First-principles data

Crystal, Symmetry, Case, Method, Remark, Result, measured
rhombohedral Sr2NaO6I, "R-3, No. 148", -, DFT (PBEsol), -, cell volume per atom 13.5 A^3/atom, -
zinc-blende BeS, F-43m, "+3% biaxial strain in the (001) plane, other dimensions held", DFT (r2SCAN), -, elastic strain energy 17.07 meV/atom; average in-plane stress (tensile positive) 6.079 GPa, -
HgSe, P42/mnm, -, PBEsol+D3(BJ), -, cell volume per atom 30.5 A^3/atom, HgSe (F-43m): volume = 28.15 Å³/atom (diffraction)
trigonal YMg2As2, "P-3m1, No. 164", -, BLYP, -, cell volume per atom 23.6 A^3/atom, -
rhombohedral W2Ca3O9, "R-3m, No. 166", -, DFT (r2SCAN), -, calculated minimum direct band gap 2.863 eV, -
L12 CrNi3, Pm-3m, +1% uniaxial strain along [001], AM05+SOC, -, magnetization M 0.54 μB per atom, -
orthorhombic GaAl3P2As2, "Amm2, No. 38", -1.6% uniaxial strain parallel to [100], DFT (r2SCAN), -, "elastic strain energy 2.304 meV/atom; σ (uniaxial, tension positive) -2.148 GPa", -
LaTiBiO6, P312, -, SevenNet-l3i5 (machine-learned potential), -, lowest ω_opt(Γ) (< 0 if imaginary) 76.89 cm^-1, -
tetragonal MnNb8, "I4/mmm, No. 139", -, DFT (PBEsol), -, density of states N(E) averaged over approximately E_F ± 0.2 eV 1.157 states/eV per atom; polycrystalline shear modulus in the Voigt-Reuss-Hill approximation 31.71 GPa; Young's modulus (Voigt–Reuss–Hill average) 90.13 GPa; C11 277.8 GPa; C12 140.8 GPa; C13 149.9 GPa, -
CsTaF3, Pm-3m, -, r2SCAN+D3(BJ), -, formation energy -2.03 eV per atom, -
rhombohedral Ga3InP3Sb, "R3m, No. 160", ε_biax = -0.5% in the (0001) plane, hybrid DFT (HSE06), -, cell volume per atom 23.6 A^3/atom, -
orthorhombic Mo3Ti, "Cmcm, No. 63", -, hybrid DFT (HSE06), -, calculated electronic band gap 0.00 eV, -
rhombohedral AlV3Nb2, "R-3m, No. 166", ε_biax = +2.4% in the (11-20) plane, DFT (r2SCAN), -, (11-20) out-of-plane strain -2.508 %, -
Ta3ZrVN5, P3m1, -, DFT (PBEsol), -, bulk resistivity at room temperature 25.9 μΩ·cm, -
Ba2LuTaO6, Fm-3m, -, MACE-MPA-0+D3(BJ) (machine-learned potential), without LO-TO splitting, highest optical phonon frequency at Γ 809 cm^-1, -
monoclinic Ta2InLuO8, "Cm, No. 8", -, r2SCAN+D3(BJ)-ATM, -, ε_∞ (isotropic average) 3.888; long-wavelength index of refraction (isotropic average) 1.972, -
CrB-type yttrium monosilicide, -, +1.6% uniaxial strain parallel to [100], hybrid DFT (HSE06), -, cell volume per atom 21.7 A^3/atom, -
AlRhF6, R-3, -, DFT (LDA), -, conduction-band effective mass 6.07 m0, -
chalcopyrite CuBSe2, I-42d, -3% biaxial strain in the (100) plane, hybrid DFT (HSE06), without LO-TO splitting, highest optical phonon frequency at Γ 637 cm^-1, -
Sc6Bi2SbS3, C2/m, +1.6% uniaxial strain along [010], r2SCAN+D3(BJ)-ATM+SOC, -, "density of states N(E) averaged over approximately E_F ± 0.4 eV 0.484 states/eV per atom; elastic strain energy 1.855 meV/atom; σ (uniaxial, tension positive) 1.688 GPa", -
monoclinic gallium germanium telluride, "C2/m, No. 12", +2.25% uniaxial strain parallel to [100], r2SCAN+rVV10, -, longest Ge bond length in the first coordination shell 2.500 angstrom; strain averaged over the two transverse directions -0.473 %, -
cubic RhRuMnHf, "F-43m, No. 216", -, RPA@PBEsol, doubtful: it includes the strain energy of another functional's geometry, formation energy -0.56 eV per atom, -
MgNiPd2, P4/mmm, -, PBEsol+DMFT, -, calculated electronic band gap 0.00 eV, -
trigonal Sn2CaS3, "P-3m1, No. 164", -, r2SCAN+SOC, -, formation energy -1.06 eV per atom, -
GaAlPSb, P-4m2, -, DFT (PBEsol), -, conduction-band effective mass 0.09 m0, -
orthorhombic AlAg4, "Immm, No. 71", -, DFT (LDA), -, density of states N(E) averaged over approximately E_F ± 0.2 eV 0.242 states/eV per atom, -
Be6ZnS2Se5, R3m, -, hybrid DFT (HSE06), -, calculated minimum direct band gap 3.764 eV; hole eff. mass (directional harmonic avg.) 0.468 m0, -
trigonal WAlLaO6, "P312, No. 149", -, DFT (PBEsol), -, ε(0) 27.5, -
rhombohedral YLiSSe, "R3m, No. 160", -, DFT (r2SCAN), -, cell volume per atom 21.7 A^3/atom, -
tetragonal Ga2CuLiSe4, "I-42m, No. 121", in the LiCuAl2Se4 lattice, hybrid DFT (HSE06), -, average nearest-neighbor distance ⟨d_NN⟩ 2.434 angstrom; average distance from the Ga site to its 4 nearest neighbors 2.428 angstrom, -
Ti6Mo2Cu3Ni, I4mm, -, AM05, doubtful: it includes the strain energy of another functional's geometry, formation energy -0.13 eV per atom, -
hexagonal ZrHfCTe, "P-6m2, No. 187", -, PET-OMAD-S (machine-learned potential), -, C44 109.6 GPa; Poisson's ratio (Hill) 0.230; longitudinal sound velocity v_l (polycrystalline) 5.215 km/s; polycrystalline transverse sound velocity 3.088 km/s; Debye temperature Θ_D from the average sound velocity 393.0 K, -